Cs2S3 in Cmc21, As substituting for S (7-fold site), 8.33% As
functional: GGA-PBEsol
a-axis length: 7.628 Å
length of lattice vector b: 11.09 Å
c-axis lattice parameter: 8.000 Å
average distance from the impurity site to its closest neighbour: 2.187 Å
volumetric strain based on volume per atom: 2.651 %

ordered Mo₀.₅W₀.₅Te₂ in C2/m, No. 12, 2D sheet, 4 layers thick
functional: LDA
ionisation energy: 4.98 eV

zinc blende CdSe
functional: MACE-MPA-0+D3(BJ) (machine-learned potential)
volume: 28.9 Å³/atom
measured: CdSe (P63mc): volume 28.05 Å³/atom (diffraction)

wurtzite SiC, (10-10) face, H-terminated 10.7 Å slab
functional: r²SCAN
ionisation energy: 5.12 eV